Simulation summary

Formula & Symmetry & System & Theory & Remark & Result & measured \\
\hline
Ba2Sr4Bi3O2 & I4/mmm & - & r2SCAN meta-GGA & - & E_form -1.77 eV per atom & - \\
delafossite YCuO2 & R-3m & Ga substituting for Cu, 1 in 13 & PET-OMat-S (machine-learned potential) & - & ΔE_sub 0.05 eV & - \\
T-yttrium niobate & - & antimony atom occupying an yttrium lattice site, on 1 of 8 sublattice sites & r2SCAN+rVV10+SOC & doubtful: the cell's symmetry or starting geometry may have kept it from a lower structure & calculated largest E_g near the Fermi energy 3.156 eV; calculated E_LUMO − E_HOMO 3.156 eV & undoped YNbO4 (monoclinic fergusonite, C2/c): band gap = 4.55 eV (powder, UV-vis diffuse reflectance) \\
Ga4Al2AsSb5 & C2 & - & PET-OMAD-S (machine-learned potential) & without LO-TO splitting & highest Γ-point phonon frequency 324 1/cm & - \\
Y6IrRhO14 & C2 & - & SevenNet-l3i5 (machine-learned potential) & - & average volume per atom 13.4 A^3/atom & - \\
Fe5Ni & - & film, in (010) orientation,, t_film ≈ 15 Å, surface ∥ parent {110}_cubic, outermost Fe → Mn & HSE06 hybrid DFT & doubtful: the result may owe much to the strain of another method's geometry & workfunction 3.76 eV & - \\
NbW3S2Se6 & Imm2 & Ga substituting for W (next to 6 Se), 1 in 6 & rVV10 & - & ΔE_sub 3.19 eV & - \\
YNi3AuB & P-31m & - & r2SCAN meta-GGA & - & density of states within about 0.4 eV of the Fermi energy 0.436 states/eV per atom & - \\